DFT results

OFR2 gives CaLiGa3 (I-4m2) a formation energy of -0.45 eV per atom.
DFT-r2SCAN gives CdHgSTe (P3m1, trigonal) (+1.5% (112̄0) biaxial strain, out-of-plane dimension fixed) an energy relative to the unstrained cell of 3.964 meV/atom and a mean in-plane stress, positive in tension of 1.496 GPa.
MS0 predicts that Co₅FeLi₂ (I4/mmm, tetragonal) (-2.4% strain applied along the [100] axis) has a density of states within about 0.2 eV of the Fermi level of 0.656 states/eV per atom, a spin polarisation near the Fermi level of -57.67 % and a largest spin moment on one atom of 2.601 μB.
DFT-PBEsol predicts that Al₂LaNi₂ (P4/nmm, tetragonal) (lattice parameters set to LaPd₂Al₂ values) has a density of states within about 0.2 eV of the Fermi level of 0.863 states/eV per atom.
DFT-HSE06 predicts that β-cristobalite O₂Si (I4̄2d, tetragonal) ([100], [001] shear strain component = +4.5%) has a theoretical smallest direct gap of 7.545 eV, an energy relative to the unstrained cell of 2.785 meV/atom and a shear stress of 1.438 GPa. Experimentally, unstrained O2Si (P42/mnm) has an optical gap of 8.75 eV (single crystal, 290 K, optical absorption threshold).
DFT-r2SCAN gives BaCuPS₄ (I4̄, tetragonal) (ε_biax = +1.5% in the (001) plane) a volume of 26.2 Å³ per atom.
DFT-r2SCAN predicts that Hf6Co4Cu5Au (Amm2) (-2.4% uniaxial strain along [001], other dimensions held) has a density of states within about 0.4 eV of the Fermi level of 0.688 states/eV per atom, an energy relative to the unstrained cell of 6.356 meV/atom and a uniaxial stress, positive in tension of -5.461 GPa.
r2SCAN+rVV10 predicts that MoSeTe₅Ti₂ (Cm, monoclinic) has a density of 6.443 g/cm³, a mean distance to the nearest neighbour of 2.653 Å, a lattice constant a of 6.288 Å, a lattice constant b of 10.90 Å, a lattice constant c of 7.119 Å and a β of the conventional cell of 106.3 °.
BLYP gives Nb5W4 (I4/mmm) (-1% biaxial strain in the (001) plane) a theoretical band gap of 0.00 eV.
BEEF-vdW predicts that BaGeK₂SSe₃ (P1, triclinic) (lattice parameters set to BaAg₂GeSSe₃ values) has a mean electron effective mass of 0.47 electron masses.
SCAN gives BaSrCa2Bi2O (I4mm) a mean electron effective mass of 0.17 electron masses.
DFT-PBEsol gives CGe₃Sn₂ (P3m1, trigonal) an elastic constant C33 of 153.7 GPa, an elastic constant C44 of 34.55 GPa, a Poisson's ratio (Hill average) of 0.270, a Vickers hardness (empirical estimate) of 5.700 GPa, a longitudinal speed of sound in a polycrystal of 4.540 km/s and a transverse speed of sound in a polycrystal of 2.549 km/s.